Simulation summary

PET-MAD-S 1.6 (machine-learned potential) gives sodium vanadium selenide (Na3VSe4) (space group I-43m, no. 217) a volume per atom of 24.6 Å³ per atom. LAK predicts that intermetallic PdIn (space group Pm-3m, no. 221) has a volume per atom of 18.8 Å³ per atom. As measured, unstrained TaB2 (P6/mmm) has a volume of 8.81 Å³/atom (diffraction). GGA-PBE predicts that AlB2-type TaB2 (space group P6/mmm) (-3% biaxial strain in the (11-20) plane) has a volume per atom of 8.8 Å³ per atom. DFT-LDA gives lithium palladium antimonide (Li2PdSb) (space group F-43m, no. 216) a volume per atom of 15.2 Å³ per atom. As measured, unstrained Ta2C (P-3m1) has a volume of 13.77 Å³/atom (293 K, diffraction). r2SCAN meta-GGA predicts that α-Ta2C (space group P-3m1) (+3% uniaxial strain along [0001]) has a volume per atom of 14.0 Å³ per atom. GGA-PBEsol gives B2AsN (space group P-4m2, no. 115) a volume per atom of 9.5 Å³ per atom. GGA-PBEsol predicts that scandium phosphide (ScP2) (space group P6/mmm, no. 191) has a volume per atom of 16.2 Å³ per atom. PET-OMAD-S (machine-learned potential) predicts that ZrInN2 (space group P4/mmm) has a volume per atom of 12.4 Å³ per atom. When ZnTe (F-43m) is measured, the volume is 28.22 Å³/atom (diffraction). DFT-LDA gives ZnTe (space group F-43m) a volume per atom of 27.1 Å³ per atom. In experiments on Mg (P63/mmc), the volume is 23.24 Å³/atom (diffraction). RPBE gives hcp Mg a volume per atom of 23.5 Å³ per atom. In the lab, unstrained BP (F-43m) shows a volume of 11.77 Å³/atom (diffraction). MACE-MPA-0 (machine-learned potential) gives cubic BP (-3% uniaxial strain along [111]) a volume per atom of 11.4 Å³ per atom. As measured, TiSi2 (Fddd) at ambient pressure has a volume of 14.14 Å³/atom (diffraction). MACE-MPA-0 (machine-learned potential) gives C54 TiSi2 (space group Fddd) (at 4 GPa) a volume per atom of 13.6 Å³ per atom.